Computed values

DFT-LDA predicts that Ca2 Ir1 Rh1 Zn4 [Amm2, No. 38] (remark: doubtful: the cell and its end members may not have kept one structure) has a mixing energy relative to CaRhZn$_2$ and CaIrZn$_2$ in the Cmcm structure of -0.141 meV per atom. HISS gives Ga1 Ti3(111) surface [Pm-3m, No. 221] (film thickness 9.2 Å) a calculated band-gap energy of 0.00 eV. DFT (PBEsol) gives the neutral hydrogen interstitial (H$_{\mathrm{i}}$) in Al2 N1 Y6 [Fm-3m, No. 225] (calculated in a cell of 36 atoms) a DOS near E$_F$ (about ±0.4 eV) of 0.742 states/eV per atom. PBEsol+DMFT predicts that a neutral Zr-on-Pd antisite (site 1 of 5) in ScZr3Pd12 [P4/mmm] (32-atom cell) has a maximum dynamically screened moment of a d shell in the paramagnetic state of 0.022 Bohr magnetons and a largest instantaneous d-shell moment m$_{inst}$ of 0.743 Bohr magnetons. r2SCAN meta-GGA gives the (0001) surface of Co [R-3m] (6.7 Å film) a calculated band-gap energy of 0.00 eV. When bulk Co (P63/mmc) is measured, the band gap is 0 eV (a metal, no gap). r2SCAN meta-GGA predicts that Cd4 Mg1 O5(100) surface [I-4, No. 82] (film thickness 11.8 Å) has an ionization potential of 5.81 eV. DFT (PBEsol) predicts that an antimony substitutional on scandium (Sb$_{\mathrm{Sc}}$) (site 1 of 3) in Bi1 In1 O1 Sc4 [P2$_1$/m, No. 11] (1 out of 16) has an energy of substitution of 1.27 eV. HISS gives Ga4 La1 Ti2(100) surface [I4/mmm, No. 139] (film thickness 6.8 Å) a DOS near E$_F$ (about ±0.2 eV) of 0.767 states/eV per atom. DFT (PBEsol) predicts that Cu2 Mg1 Pt1 Sc4 [R-3m, No. 166] has a ΔE$_f$ of -0.45 eV per atom. rev-vdW-DF2 gives a freestanding sheet of Ga2 Se5 [C2/m, No. 12] (thickness of 2 layers) a calculated band-gap energy of 1.21 eV. r2SCAN-L predicts that La3 Pt4 [R-3, No. 148] has a DOS near E$_F$ (about ±0.4 eV) of 0.511 states/eV per atom. r2SCAN meta-GGA predicts that Ge1 Mn2 Se4 [I-42m, No. 121] (remark: not the ground state) has a total magnetic moment per atom of 1.43 μB per atom. WC predicts that the (001) surface of TiW2 [I4/mmm] (4.7 Å film) has a calculated band-gap energy of 0.00 eV. r2SCAN+D3(BJ)-ATM predicts that Ag2 Ga1 In1 Te4(100) surface [I-42m, No. 121] (film thickness 12.5 Å) has an EA of 4.02 eV. WC predicts that C2 Sc2 V1 [C2/c, No. 15] has an average volume per atom of 13.3 Å^3/atom. PBEsol+U+D3 predicts that a (010)-oriented slab of calcium magnesium oxide (t ≈ 9 Å, outermost Mg atoms replaced with Cu) has a highest spin moment of any atom of 0.632 Bohr magnetons. HSE12 gives the (110) surface of CsBeCl3 [C2/m] (20.9 Å film) an EA of 0.77 eV. rVV10 predicts that hafnium pentatelluride [Cm, No. 8] has an average volume per atom of 33.4 Å^3/atom. When HfTe5 (Cmcm) is measured, the volume is 32.95 Å³/atom (diffraction). r2SCAN+D3(BJ) gives N substituting for O (site 2 of 3) in BaO6Cl2 [Fdd2] (1 in 24) a total spin moment per cell of 1 Bohr magnetons and a highest spin moment of any atom of 0.372 Bohr magnetons. DFT (PBEsol) gives Lu1 Po2 Rb1 [R-3m, No. 166] (remark: doubtful: it relaxed to a cell whose proportions differ from the given one's by over 8%) a bulk modulus B of 27 GPa. r2SCAN+rVV10 predicts that the (100) surface of LuCoH3 [Cmcm] (3.5 Å film) has a calculated band-gap energy of 0.61 eV. r2SCAN meta-GGA gives Co4 Cu6 Ni1 Pd1 Ru2 [Amm2, No. 38] a DOS near E$_F$ (about ±0.4 eV) of 0.797 states/eV per atom, a spin polarization around the Fermi energy of -30.39 %, a highest spin moment of any atom of 2.082 Bohr magnetons and a mixing energy relative to Co$_2$RuNiCu$_3$ and Co$_2$RuPdCu$_3$ in the I4mm structure of -1.772 meV per atom. DFT (PBEsol) predicts that Ba1 Mg5 Pt2 [Immm, No. 71] has a DOS near E$_F$ (about ±0.2 eV) of 0.531 states/eV per atom. HSE12 predicts that an iron substitutional on nickel (Fe$_{\mathrm{Ni}}$) in Al3 Co1 Cu1 Ni1 [P4mm, No. 99] (1 out of 4) has a DOS near E$_F$ (about ±0.4 eV) of 0.212 states/eV per atom, a spin polarization around the Fermi energy of -17.33 %, a total spin moment per cell of 6.584 Bohr magnetons and a highest spin moment of any atom of 1.901 Bohr magnetons. HSE06 hybrid DFT gives Cd1 Mg1 Se2(010) surface [Cm, No. 8] (film thickness 10.6 Å) an ionization potential of 6.54 eV. TM gives a barium substitutional on potassium (Ba$_{\mathrm{K}}$) in cubic perovskite potassium vanadium trifluoride (1 out of 8) (remark: not the ground state; doubtful: the moment doesn't fit the electron count, so bands are partly filled on this k-mesh) a total spin moment per cell of 24.48 Bohr magnetons and a highest spin moment of any atom of 2.678 Bohr magnetons. r2SCAN+D3(BJ)-ATM gives neutral interstitial copper (Cu$_{\mathrm{i}}$) in As1 Cu4 La1 P2 [P4/nmm, No. 129] (calculated in a cell of 32 atoms) a DOS near E$_F$ (about ±0.4 eV) of 0.144 states/eV per atom. GAM gives a palladium substitutional on copper (Pd$_{\mathrm{Cu}}$) in stannite Cu$_2$HgSiTe$_4$ [I-42m, No. 121] (1 out of 8) an energy of substitution of 0.08 eV. SG4 gives a copper substitutional on nickel (Cu$_{\mathrm{Ni}}$) (4-fold site) in Ge4 Ni3 Pt1 Sr2 [C222, No. 21] (1 out of 9) a DOS near E$_F$ (about ±0.4 eV) of 0.541 states/eV per atom. SOGGA predicts that a neutral missing nitrogen atom (v$_{\mathrm{N}}$) in Au1 N1 Sr6 [C2/m, No. 12] (32-atom simulation cell, with respect to the elemental phases) (remark: doubtful: it includes the strain energy of another functional's geometry) has an energy of formation of 1.28 eV. PBEsol+DMFT predicts that Fe3 Ge1 Zr2 [P6$_3$/mmc, No. 194] has a maximum dynamically screened moment of a d shell in the paramagnetic state of 1.159 Bohr magnetons and a largest instantaneous d-shell moment m$_{inst}$ of 2.079 Bohr magnetons. HSE06 hybrid DFT predicts that C1 Cr3 N1(110) surface [Cmcm, No. 63] (film thickness 7.9 Å) has a vacuum work function of 3.98 eV.